DFT results

Q: What does r²SCAN give for Ba2CaZr3O9 (No. 164)?
A: The volume is 15 Å³/atom.

Q: What does GGA-PBEsol give for La2FeAlO6 (R-3) (remark: doubtful: the run may have ended in a false, metastable or unconverged electronic or spin state)?
A: The magnetic moment is 0.2 μB/atom.

Task: estimate the LDA result for TiWGe2Si2 (No. 5).
Answer: density of states within about 0.2 eV of the Fermi level 0.418 states/eV per atom

Task: estimate the GGA-PBEsol result for a two-dimensional crystal of indium(I) chloride.
Answer: mean distance to the nearest neighbour 2.805 Å, height between the outermost atoms 3.446 Å, lattice constant a 4.272 Å and mean distance from the Cl site to its 5 nearest neighbours 3.031 Å

Task: estimate the r²SCAN result for a two-dimensional crystal of PtSe.
Answer: density of states within about 0.2 eV of the Fermi level 0.572 states/eV per atom

Task: estimate the rSCAN result for AlB3N3P (No. 187).
Answer: calculated smallest direct gap 0.556 eV

Q: What does GGA-PBE give for CdAlS2Cl (P2/m) (at 4.5 GPa)?
A: The hole mass (harmonic mean over directions) is 0.892 m_e.

Q: What does GGA-PBE give for Al4AsPSe3 (No. 187) (keeping the Al4AsPS3 lattice)?
A: The mean distance to the nearest neighbour is 2.420 Å and the mean distance from the Se site to its 4 nearest neighbours is 2.438 Å.

Task: estimate the HSE06@PBE result for H2CdO2 (P-3m1) (-2.4% biaxial strain in the (0001) plane, other dimensions held).
Answer: calculated band gap 3.3 eV
Measurements on H2CdO2 (P-3m1) find a band gap of 4.45 eV (nanostructure, 40 nm, optical absorption).

Q: What does GGA-PBE give for cubic perovskite PTO?
A: The calculated smallest direct gap is 1.691 eV.

Task: estimate the MACE-MPA-0 (machine-learned potential) result for AgLi2CuS2 (No. 187) (at a pressure of 8 GPa).
Answer: volume 14 Å³/atom

Q: What does GGA-PBE give for a two-dimensional crystal of molybdenum ditelluride?
A: The calculated smallest direct gap is 1.077 eV.